Calculated properties

Q: What does PBEsol give for Rh3AsP in I212121 (+2.4% isotropic strain within the (100) plane) (remark: without LO-TO splitting)?
A: The maximum zone-center phonon frequency (no LO-TO splitting) is 384 cm^-1.

Task: estimate the r²SCAN result for Mo2TaN in C2/m (remark: without LO-TO splitting).
Answer: maximum zone-center phonon frequency (no LO-TO splitting) 655 cm^-1

Task: estimate the LDA result for tin monoxide in Pmn21 (-1% isotropic strain within the (001) plane) (remark: doubtful: it relaxed to a cell whose proportions differ from the given one's by over 8%; without LO-TO splitting).
Answer: maximum zone-center phonon frequency (no LO-TO splitting) 488 cm^-1

Q: What does r2SCAN+D3(BJ)-ATM give for orthorhombic zinc silicon nitride (remark: without LO-TO splitting)?
A: The maximum zone-center phonon frequency (no LO-TO splitting) is 953 cm^-1.

Task: estimate the PET-OMAD-S (machine-learned potential) result for ordered Si0.125Ge0.875 in P-4m2 (uniaxially strained by -1% along [110]) (remark: without LO-TO splitting).
Answer: maximum zone-center phonon frequency (no LO-TO splitting) 383 cm^-1

Task: estimate the PBEsol result for RhCsSe2 in R-3m (remark: without LO-TO splitting).
Answer: maximum zone-center phonon frequency (no LO-TO splitting) 233 cm^-1

Task: estimate the PBEsol result for CdGePSb in I212121 (in the CdGePAs lattice) (remark: without LO-TO splitting).
Answer: maximum zone-center phonon frequency (no LO-TO splitting) 386 cm^-1

Task: estimate the AM05 result for CaRbCsCl4 in I4mm (remark: without LO-TO splitting).
Answer: maximum zone-center phonon frequency (no LO-TO splitting) 262 cm^-1

Task: estimate the r²SCAN result for FeRh3Al2 in P4/mmm (+1.5% uniaxial strain along [100]) (remark: without LO-TO splitting).
Answer: maximum zone-center phonon frequency (no LO-TO splitting) 377 cm^-1

Task: estimate the r²SCAN result for cesium peroxide in Cmce (uniaxially strained by +1.5% along [010]) (remark: without LO-TO splitting).
Answer: maximum zone-center phonon frequency (no LO-TO splitting) 822 cm^-1
Measurements on unstrained CsO (Immm) find a highest zone-centre phonon of 742 cm⁻¹ (by Raman scattering).

Task: estimate the r²SCAN result for NaGeSb in P63mc (-1% isotropic strain within the (0001) plane) (remark: without LO-TO splitting).
Answer: maximum zone-center phonon frequency (no LO-TO splitting) 230 cm^-1

Task: estimate the CHGNet 0.3.0 (machine-learned potential) result for titanium diselenide in P42/mnm (remark: without LO-TO splitting).
Answer: maximum zone-center phonon frequency (no LO-TO splitting) 218 cm^-1

Task: estimate the PBEsol result for ordered MgS0.25Se0.75 in Pm-3m (6 GPa) (remark: without LO-TO splitting).
Answer: maximum zone-center phonon frequency (no LO-TO splitting) 290 cm^-1

Task: estimate the PBEsol result for Zn3PbSSe3 in P3m1 (remark: without LO-TO splitting).
Answer: maximum zone-center phonon frequency (no LO-TO splitting) 281 cm^-1

Task: estimate the LDA result for silicon carbide in Cmmm (9 GPa) (remark: doubtful: the k-mesh, or the interpolation on it, may be too coarse; without LO-TO splitting).
Answer: maximum zone-center phonon frequency (no LO-TO splitting) 1471 cm^-1
Experimentally, SiC (3C (zinc blende), F-43m) at ambient pressure has a highest zone-centre phonon of 797.5 cm⁻¹ (292 K, FTIR reflectance).

Q: What does PBEsol give for AlInO3 in P21/m (remark: without LO-TO splitting)?
A: The maximum zone-center phonon frequency (no LO-TO splitting) is 779 cm^-1.

Task: estimate the EAM (force field) result for Ti2NiPd in P4mm (remark: doubtful: it relaxed to a cell whose proportions differ from the given one's by over 8%; without LO-TO splitting).
Answer: maximum zone-center phonon frequency (no LO-TO splitting) 271 cm^-1

Task: estimate the PBEsol result for FeInPbF6 in P3m1 (remark: without LO-TO splitting).
Answer: maximum zone-center phonon frequency (no LO-TO splitting) 485 cm^-1

Q: What does MACE-MPA-0 (machine-learned potential) give for CdNa2Br4 in Cmmm (remark: without LO-TO splitting)?
A: The maximum zone-center phonon frequency (no LO-TO splitting) is 184 cm^-1.

Task: estimate the HSE06 result for TaNbGe in Fmmm (on the lattice of TaNbSi) (remark: without LO-TO splitting).
Answer: maximum zone-center phonon frequency (no LO-TO splitting) 340 cm^-1

Q: What does HSE06 give for L1₂-ordered AgPt3 (uniaxially strained by -0.8% along [001]) (remark: without LO-TO splitting)?
A: The maximum zone-center phonon frequency (no LO-TO splitting) is 204 cm^-1.

Q: What does PET-OMAD-S (machine-learned potential) give for NiAs-type PtSn in P63/mmc (-0.8% biaxial strain in the (11-20) plane) (remark: without LO-TO splitting)?
A: The maximum zone-center phonon frequency (no LO-TO splitting) is 196 cm^-1.

Task: estimate the PET-OMat-S+D3(BJ) (machine-learned potential) result for ZnMg3CsPAs2 in Pmm2 (remark: without LO-TO splitting).
Answer: maximum zone-center phonon frequency (no LO-TO splitting) 330 cm^-1

Q: What does PBEsol give for TiMo2Ru3 in P4/mmm (remark: without LO-TO splitting)?
A: The maximum zone-center phonon frequency (no LO-TO splitting) is 282 cm^-1.

Task: estimate the r²SCAN result for Ni3Ca2As in R-3m (in the Ca2Rh3As lattice) (remark: without LO-TO splitting).
Answer: maximum zone-center phonon frequency (no LO-TO splitting) 228 cm^-1

Q: What does PET-OMAD-S (machine-learned potential) give for Cu3Au-type Ir3Ta (2 GPa) (remark: without LO-TO splitting)?
A: The maximum zone-center phonon frequency (no LO-TO splitting) is 174 cm^-1.

Task: estimate the r²SCAN result for TiSnGe2Te2 in P4mm (uniaxially strained by +2.4% along [001]) (remark: without LO-TO splitting).
Answer: maximum zone-center phonon frequency (no LO-TO splitting) 214 cm^-1

Task: estimate the MACE-MPA-0 (machine-learned potential) result for GaMg3La4 in R-3m (remark: without LO-TO splitting).
Answer: maximum zone-center phonon frequency (no LO-TO splitting) 196 cm^-1

Q: What does r²SCAN give for Ag3Cu5 in Amm2 (remark: without LO-TO splitting)?
A: The maximum zone-center phonon frequency (no LO-TO splitting) is 221 cm^-1.

Q: What does PBEsol give for Cr2Mn in Cmcm (-1.6% biaxial strain in the (010) plane) (remark: without LO-TO splitting)?
A: The maximum zone-center phonon frequency (no LO-TO splitting) is 342 cm^-1.

Q: What does r²SCAN give for ordered PbGeS0.5Te1.5 in R3m (+2.4% isotropic strain within the (0001) plane) (remark: without LO-TO splitting)?
A: The maximum zone-center phonon frequency (no LO-TO splitting) is 194 cm^-1.

Q: What does EAM (force field) give for AlAgTi in Immm (remark: without LO-TO splitting)?
A: The maximum zone-center phonon frequency (no LO-TO splitting) is 284 cm^-1.